## NaYBr4 (sodium yttrium bromide) [P2/c]
an estimate of Ce³⁺'s light (r²SCAN+U ΔSCF and a learned potential's force constants) results
estimated Stokes shift of Ce³⁺: 0.12 eV
estimated width of each of Ce³⁺'s two emission bands at 300 K: 135 meV

## H2 La1 Na3 O2 [I4/mmm]
an estimate of Ce³⁺'s light (r²SCAN+U ΔSCF and a learned potential's force constants) results
estimated Stokes shift of Ce³⁺: 0.30 eV
estimated width of each of Ce³⁺'s two emission bands at 300 K: 268 meV